Compound	Space group	Method	Remark	ω$_{max}$(Γ) [1/cm]	lab value
zinc blende SiGe	F$\bar{4}$3m	CHGNet 0.3.0 (machine-learned potential)	without LO-TO splitting	238	Si0.5Ge0.5 (diamond-type random alloy, Fd-3m): highest zone-centre phonon 490 cm⁻¹ (film, 300 K, Raman scattering)